Calculated properties

| crystal | space group | case | method | remark | result | observed |
|---|---|---|---|---|---|---|
| ZrTaTi2Si4 | Cmmm, #65 | - | PBEsol | - | formation energy -0.5 eV atom⁻¹ | - |
| Ge8SSe7 | Cm | -1.5% uniaxial strain along [010] | GLLB-SC | doubtful | hole effective mass (harmonic mean over directions) 0.439 mₑ | - |
| WMoS4 | P-6m2, #187 | -1.2% equibiaxial strain in (0001) | GFN1-xTB (tight binding) | doubtful: it relaxed to a cell whose proportions differ from the given one's by over 8% | electron effective mass m* 0.93 mₑ | - |
| RbNbO3 | P4mm | on the lattice of KNbO3 | PBEsol | - | mean NN distance 2.100 Å; average distance from the Rb site to its 12 nearest neighbors 2.830 Å | - |
| Cu3Au-type Ag3Au | - | - | PBE | - | bulk modulus B 106 GPa | - |
| Al2PSb | R-3m, #166 | - | WC+SOC | doubtful | Fermi-surface average of v_F 10.13 10⁵ m/s | - |
| rutile-type ZrO2 | - | using the SnO2 cell parameters | GW (G0W0 from PBEsol) | - | calculated band gap E_g 5.3 eV | unstrained ZrO2 (P21/c): band gap = 5.5 eV |
| HfSnSe4 | - | two-dimensional (2D) nanosheet, using the HfSnS4 cell parameters | PBEsol | - | softest optical mode frequency at q = 0 (negative if unstable) 31.75 cm-1 | - |
| MgCd2CoO4 | Cm, #8 | uniaxially strained by -4.5% along [001] | r2SCAN | - | average DOS within approximately ±0.4 eV of the Fermi level 0.259 states/eV per atom; largest atomic spin magnetic moment 2.380 Bohr magnetons; E(ε) − E(0) 6.079 meV atom⁻¹; σ_uniaxial (tensile > 0) -2.591 GPa | - |
| In3AlO6 | R3, #146 | +0.5% equibiaxial strain in (11-20) | PBEsol | doubtful | hole effective mass (harmonic mean over directions) 2.408 mₑ | - |
| Pd4Au3Ag2Sn3 | P-3m1, #164 | - | r2SCAN | - | unit-cell edge length a 4.630 Å; lattice parameter c 11.42 Å; crystal density 12.44 g/cc; mean NN distance 2.772 Å; shortest Ag–X distance (X in the first shell) 2.806 Å; distance from silver to the furthest atom in its first coordination sphere 3.333 Å | - |
| Y4FeGa6Ge6 | Im-3m | - | PBE | - | unit-cell edge length a 8.621 Å | - |
| PbRu2SnO6 | R3, #146 | - | LDA | - | formation energy -1.3 eV atom⁻¹ | - |
| 2H-WS2 | - | +3% equibiaxial strain in (0001) | LDA (VWN) | - | calculated min. direct gap 1.333 eV | unstrained WS2 (P63/mmc): smallest direct gap = 1.97 eV (spectroscopic ellipsometry) |
| MnTlF5 | Pnma, #62 | - | PBE+U | - | magnetic moment 0.0 μB per atom | - |
| KLiBi2O6 | R32, #155 | under 6 GPa | PBEsol | - | (V − V_0)/V_0 -5.206 % | - |
| Pd | Fm-3m | at 7.5 GPa | PBEsol | - | unit-cell edge length a 3.830 Å; crystal density 12.58 g/cc; mean NN distance 2.708 Å; shortest Pd–X distance (X in the first shell) 2.708 Å; distance from palladium to the furthest atom in its first coordination sphere 2.708 Å; (V − V_0)/V_0 -3.299 % | Pd (Fm-3m) at ambient pressure: density = 12 g/cm³ (at STP); Pd (fcc, Fm-3m) at ambient pressure: a = 3.895 Å |
| Li4NbO4 | I4/m, #87 | - | PBE | - | average DOS within approximately ±0.2 eV of the Fermi level 0.032 states/eV per atom | - |
| SrF2 | Pnma | - | mBJ | - | calculated min. direct gap 9.910 eV | - |
| Hf2ZrS6 | C2/m | - | PBE+D3(BJ) | doubtful | electron effective mass m* 0.57 mₑ | - |
| CuZnSn2O6 | R3 | - | MACE-MPA-0 (machine-learned potential) | without LO-TO splitting | top zone-centre optical mode 558 cm-1 | - |
| ZrSeTe | - | sheet | r2SCAN | doubtful | ionisation energy 5.9 eV | - |
| Cu4O3 | I41/amd | +3.6% biaxial strain in the (001) plane | LDA | - | volume 12 Å^3/atom | unstrained Cu4O3 (I41/amd): volume = 12.09 Å³/atom (diffraction) |
| Zr2TiMoN4 | I-4m2 | -1% biaxial strain in the (001) plane | r2SCAN | - | unit-cell edge length a 4.416 Å; lattice parameter c 8.855 Å; crystal density 7.352 g/cc; mean NN distance 2.180 Å; shortest Mo–X distance (X in the first shell) 2.209 Å; distance from molybdenum to the furthest atom in its first coordination sphere 2.225 Å | - |
| LiF | - | +0.5% equibiaxial strain in (001) | RPBE+D3 | - | total (electronic + ionic) dielectric constant 13 | unstrained LiF (Fm-3m): static permittivity = 8.9 |
| Co3Ag2Cu | P3m1, #156 | +0.8% equibiaxial strain in (0001) | EAM (force field) | - | volume 14 Å^3/atom | - |
| GeC7 | P-43m, #215 | - | PBE | - | volume 7 Å^3/atom | - |
| Hg2STe | P3m1, #156 | +1% equibiaxial strain in (0001) | PBEsol | - | calculated band gap E_g 0.0 eV | - |
| CdI2-type HfSe2 | - | +0.75% equibiaxial strain in (0001) | PBE+D3(BJ) | - | calculated min. direct gap 1.311 eV | unstrained HfSe2 (1T, P-3m1): smallest direct gap = 2.02 eV (reflectivity) |
| Sc2Sb2SeTe5 | R3m | - | optB88-vdW | - | calculated min. direct gap 0.454 eV | - |
| TaNb2PO10 | P4mm, #99 | - | PBEsol | - | formation energy -2.4 eV atom⁻¹ | - |
| SnGe2Si3N8 | C2 | - | HSE06@PBE | - | calculated min. direct gap 3.921 eV | - |